Computed values

When LiScS2 [R-3m] is calculated with HSE06, the theoretical Eg is 2.50 eV.

When hexagonal barium vanadium oxide Ba5V3O13 [P63/m] is calculated with HSE06, on the structure from r2SCAN, of the electrons alone, at long wavelengths, the birefringence is 0.026 and the optical index n is 1.779.

When Rb3ErO3 [C2/m] is calculated with an optimally tuned hybrid (remark: 4f levels left out), the theoretical Eg is 4.72 eV.

When orthorhombic Cu2CdSiS4 [Pmn21] is calculated with r2SCAN, the optical dielectric constant calculated with r2SCAN is 6.73.

We ran r2SCAN on the (10-10) hexagonal sodium calcium phosphide NaCaP surface [P-62m] and found that its γ_surf is 0.79 J/m².

When LuRuGe [Pnma] is calculated with r2SCAN, the ΔHf is -0.76 eV atom⁻¹.

We ran r2SCAN on cubic BaZrO3 [Pm-3m] and found that its shear modulus is 101 GPa and its elastic modulus is 250 GPa. Experiment gives it a shear modulus of 97.2 GPa (polycrystal, 96% dense, 298 K) and a Young's modulus of 243 GPa.

When hexagonal gallium aluminum telluride GaAlTe2 [P-6m2] is calculated with r2SCAN+rVV10, the average volume per atom is 30.8 Å³/atom.

We ran G0W0 from PBEsol on MnCo3 [Fm-3m] and found that its electron lifetime at 2 eV (G0W0 on PBEsol) is 3.2 fs, its electron λ_inel (2 eV, G₀W₀ on PBEsol) is 0.9 nm, its electron λ_inel (5 eV, G₀W₀ on PBEsol) is 1.0 nm, its quasihole lifetime at 2 eV from one-shot GW on top of PBEsol is 2.9 fs, its inelastic mean free path λh for holes at 2 eV from one-shot GW with a PBEsol starting point is 0.5 nm and its ratio of majority-spin to minority-spin electron inelastic mean free paths at 2 eV (G0W0 on PBEsol) is 28.7.

When orthorhombic CuMnPO4 [Cmcm] is calculated with r2SCAN+U, the magnetization M is 0.00 μB per atom.

We ran HSE06 on monoclinic copper mercury indium sulfide Cu2HgIn2S5 [C2] and found that its theoretical Eg is 0.88 eV.

We ran r2SCAN on trigonal intermetallic ZnAl2 [P-3m1] and found that its fraction of the positive contribution to thermal expansion canceled by modes with negative Grüneisen parameters at 300 K (r2SCAN) is 0.00 % and its fully quasi-harmonic mean linear thermal expansivity at T = 300 K computed with r2SCAN is 22.6 ×10⁻⁶ K⁻¹.

When Mn2Fe3Al4 [P-3m1] is calculated with r2SCAN, the maximum magnetic moment on an individual atom is 3.30 μB, the saturation magnetization is 1.34 T, the spin polarization ratio at the Fermi energy (absolute value) is 30 % and the energy change from FM to the most stable non-FM ordering is 72 meV per magnetic atom.

We ran Boltzmann equation in r2SCAN+U, with Ni's mass set to 138.9 on orthorhombic Ni3(AsO4)2 [Cmce] (temperature: 300, grain: 50, mass of: Ni, mass: 138.9) (remark: without scattering by spins) and found that its directionally averaged κL at 300 K from the r2SCAN+U phonon BTE with one element's mass altered is 12.53 W/m-K, its largest principal value of the r2SCAN+U BTE lattice thermal conductivity tensor at 300 K after mass substitution on one element is 13.82 W/m-K, its lattice thermal conductivity along the least conductive direction at 300 K (BTE, r2SCAN+U, atomic mass of one element modified) is 11.21 W/m-K, its max/min anisotropy of κ_lat at 300 K from the r2SCAN+U phonon BTE with mass substitution on one element is 1.23, its average κL without isotope scattering at 300 K (r2SCAN+U BTE, one element's mass changed) is 12.82 W/m-K and its r²SCAN+U phonon BTE thermal conductivity in the a direction at 300 K with a modified mass for one atomic species is 12.57 W/m-K.

We ran r2SCAN on the (02-21) rhombohedral HgCdSeS surface [R3m] and found that its γ_surf is 0.39 J/m².

We ran r2SCAN on monoclinic neodymium iridium oxide Nd5Ir2O12 [C2/m] (remark: 4f moments left out) and found that its maximum magnetic moment on an individual atom is 0.62 μB, its saturation magnetization is 0.00 T and its energy change from FM to the most stable non-FM ordering is -20 meV per magnetic atom.